BLYP predicts that the neutral Ge self-interstitial in Fr2GeP2 (Ibam) (calculated in a cell of 30 atoms) has a calculated largest Eg near the Fermi energy of 0.777 eV and a calculated energy of the lowest unoccupied state relative to the highest occupied state of 0.777 eV.

HSEsol gives a S dopant on a Te site (next to 2 Cd and 2 Hg) in ordered Cd0.625Hg0.375Te (P-4) (S doping level: 12.5%) a calculated largest Eg near the Fermi energy of 0.896 eV and a calculated energy of the lowest unoccupied state relative to the highest occupied state of 0.896 eV.

HSE06 predicts that the (100) surface of LuCoH3 (Cmcm) (7.1 Å slab) has a calculated smallest direct gap of 0.710 eV.

HSE06 predicts that the (110) surface of Ni5As (C2/m) (8.1 Å slab) has a work function φ of 4.93 eV.

GW (G0W0@HSE06) gives BeMg3S4 (I-42m) a calculated band gap of 5.32 eV.

r²SCAN+rVV10 gives Sb substituting for S (site 3 of 3) in W2Mo2S3Te5 (P3m1) (1 in 12) (remark: doubtful: the moment doesn't fit the electron count, so bands are partly filled on this k-mesh) a total spin magnetic moment of the cell of 0.736 μ_B and a largest single-site spin moment (m_max) of 0.083 μ_B.

SevenNet-l3i5 (machine-learned potential) gives Ba2SrLu4O9 (R32) a Debye characteristic temperature from elastic data of 348.8 K.

HSE06 predicts that CoOsF6 (R-3) has a largest single-site spin moment (m_max) of 2.775 μ_B.

r²SCAN gives ordered Cd0.2Hg0.2Mg0.3Zn0.3Se (Pm) an average electron effective mass of 0.11 m_e.

LAK gives ordered Cd0.75Zn0.25Se0.75Te0.25 (R3m) a calculated largest Eg near the Fermi energy of 1.348 eV and a calculated energy of the lowest unoccupied state relative to the highest occupied state of 1.348 eV.

PBEsol predicts that LaPd2SbP (P4/nmm) has a ΔEf of -1.01 eV atom⁻¹.

SG4 gives a Sb dopant on a Sn site in NiAs-type SnCu (on 1 of 16 sublattice sites) a density of states within about 0.4 eV of the Fermi energy of 0.322 states/eV per atom.

PBEsol predicts that the (11-20) surface of TiMo2SiC4 (P3m1) (6.6 Å film) has a γ_surf of 2.04 J m-2.

r²SCAN predicts that the neutral Pt vacancy in IrPt (P4/nmm) (supercell of 32 atoms, under platinum-rich conditions) has an E_f of 1.16 eV.

r²SCAN+D3(BJ)-ATM gives MgGeNb2O8 (Cm) a calculated largest Eg near the Fermi energy of 3.655 eV and a calculated energy of the lowest unoccupied state relative to the highest occupied state of 3.655 eV.

MEAM (force field) gives Fe3Co2Ni7 (C2) a K0 of 196 GPa.

PBEsol gives YScPd2Ga2 (P-3m1) an atomic volume of 18.1 A^3/atom.

HSE06 predicts that Cu substituting for Nb in A15 Nb3Al (Pm-3n) (1 in 24) has a density of states within about 0.4 eV of the Fermi energy of 0.795 states/eV per atom.

r²SCAN-L predicts that an As dopant on a Se site (site 2 of 5) in TaSn4Se10 (P-3m1) (on 1 of 30 sublattice sites) has a density of states within about 0.4 eV of the Fermi energy of 0.268 states/eV per atom.

rVV10 predicts that a neutral Al-on-In antisite defect in ordered In0.2Al0.8P (I-4m2) (calculated in a cell of 50 atoms) has a calculated largest Eg near the Fermi energy of 1.618 eV and a calculated energy of the lowest unoccupied state relative to the highest occupied state of 1.618 eV.

r²SCAN predicts that the (101) surface of AcZnAsO (P4/nmm) (7.6 Å slab) has a VBM depth below vacuum of 4.34 eV.

r²SCAN gives the neutral Xe interstitial in LaHS2 (P21/m) (calculated in a cell of 32 atoms) a maximum host-atom displacement Δr_max of 2.617 Å.

HLE17 predicts that the (100) surface of NbWMo (C2/m) (7.8 Å slab) has a density of states within about 0.2 eV of the Fermi energy of 0.937 states/eV per atom.

optB88-vdW gives LuPd2Si2 (I4/mmm) a density of states within about 0.4 eV of the Fermi energy of 0.484 states/eV per atom.

SCAN+rVV10 gives GeTiO4 (Pmmm) (remark: doubtful: it includes the strain energy of another functional's geometry) a ΔEf of -2.68 eV atom⁻¹.

revM11 predicts that an Al dopant on a B site in LaBS3 (C2/m) (on 1 of 8 sublattice sites) has a calculated largest Eg near the Fermi energy of 8.114 eV and a calculated energy of the lowest unoccupied state relative to the highest occupied state of 8.114 eV. Experimentally, undoped LaBS3 (Pna21) has a band gap of 2.9 eV (powder, diffuse reflectance).

PET-OMat-S (machine-learned potential) gives IrCo5Al6 (Cmmm) a K0 of 182 GPa.

HSE06 gives the (110) surface of Zr4Mn (I4/m) (11.0 Å slab) a density of states within about 0.2 eV of the Fermi energy of 0.883 states/eV per atom.

PBEsol+DMFT gives NbAu6Ni (P4/mmm) a max. long-lived d moment (PM state) of 1.000 μ_B, a largest instantaneous d-electron local moment of 2.025 μ_B and a quasiparticle mass enhancement factor m*/mb of 1.604.

HSE06 predicts that a Ge dopant on a P site in Ca4PBr5 (C2/m) (on 1 of 4 sublattice sites) has a calculated largest Eg near the Fermi energy of 1.214 eV, a calculated energy of the lowest unoccupied state relative to the highest occupied state of 1.214 eV, a total spin magnetic moment of the cell of 1 μ_B and a largest single-site spin moment (m_max) of 0.422 μ_B.

PBEsol predicts that a film, in (101) orientation, of Sr2Sb2Te (≈12-Å-thick layer with the outermost Sb substituted by Nb, indices in the ordered crystal's lattice basis) has a nearest-neighbor distance averaged over all atoms of 3.086 Å, a thickness between the outermost atoms of 11.30 Å and a nearest-neighbour separation between a substitutional atom and the host film of 2.678 Å.

M06 gives a Nb dopant on a vanadium site in HfV2WO10 (P4) (on 1 of 4 sublattice sites) a calculated largest Eg near the Fermi energy of 3.226 eV and a calculated energy of the lowest unoccupied state relative to the highest occupied state of 3.226 eV.